monoclinic As$_{2}$Se$_{3}$ in P2$_{1}$/c, uniaxial [001] strain of -2% by r2SCAN+rVV10 → V/N 26.0 A^3/atom; vs experiment: unstrained As2Se3 (P21/c): volume 25.93 Å³/atom (diffraction)
tetragonal KC$_{2}$S$_{2}$ in I4/mmm by MS0 → V/N 25.2 A^3/atom
CsRbHgTe in I-4m2 by r2SCAN meta-GGA → V/N 42.9 A^3/atom
orthorhombic Mg$_{2}$NiGa$_{3}$ in Pmm2 by HSE12+SOC → V/N 16.9 A^3/atom
monoclinic AlTaO$_{4}$ in P2/c by r2SCAN meta-GGA → V/N 10.1 A^3/atom; vs experiment: AlTaO4 (C2/m): volume 11.73 Å³/atom (diffraction)
orthorhombic ordered SrSe$_{0.25}$S$_{0.5}$Te$_{0.25}$ in Pmmm by BEEF-vdW → V/N 32.0 A^3/atom
BeCN2 in I-4m2 by optB86b-vdW → V/N 9.5 A^3/atom
LiBeP in P63/mmc by TPSS → V/N 11.6 A^3/atom; vs experiment: LiBeP (P4/nmm): volume 13.15 Å³/atom (diffraction)